| Crystal | Symmetry | Case | Functional | Remark | Ionization potential (IP) [eV] | lab value |
|---|---|---|---|---|---|---|
| Al4GeO8 | C2/m | (001) surface, 7.6 Å film | DFT (r2SCAN) | - | 6.92 | - |
| α-CsHF2 | I4/mcm | (100) surface, 6.1 Å film | DFT (LDA) | - | 7.70 | - |
| lonsdaleite (C) | P6_3/mmc, no. 194 | (10-10) facet, 8.7 Å film, hydrogen-capped | revPBE | - | 2.98 | - |
| BAs | P-6m2, no. 187 | 2D slab, 2 layers | rev-vdW-DF2 | doubtful | 5.17 | - |
| WS2 | P6_3/mmc, no. 194 | 2D slab, 2 layers | DFT (r2SCAN) | - | 5.43 | WS2 (R3m): ionisation energy 5.74 eV (film, 1 layer) |
| wurtzite MgSe | P63mc | (11-20) surface, 8.4 Å film | HSE06@PBE | - | 6.97 | - |
| α-GeTe | - | (11-20) facet, 10.4 Å film | HSE06@PBE | - | 4.94 | - |
| Al5P3As2 | Imm2 | (010) surface, 9.8 Å film | DFT (PBEsol) | - | 5.63 | - |
| Mg2PCl | P3m1 | (11-20) surface, 7.9 Å film | TPSS | - | 5.00 | - |
| cubic CdS | F-43m, no. 216 | (110) facet, 10.3 Å film | DFT (PBEsol) | - | 5.94 | CdS (phase not stated): ionisation energy 6.7 eV (single crystal, (110) face, 1x1 surface) |
| Zr4S4TeSe3 | - | 2D slab | DFT (PBE) | - | 5.48 | - |
| SnS2 | - | neutral sulfur-on-tin antisite in a sheet, 36-atom cell | DFT (PBEsol) | - | 6.69 | - |